Computed values

AlN (F-43m) by r2SCAN+rVV10 -> calculated E_g (direct) 4.966 eV [measured: AlN (F-43m): smallest direct gap = 5.93 eV (film, spectroscopic ellipsometry)]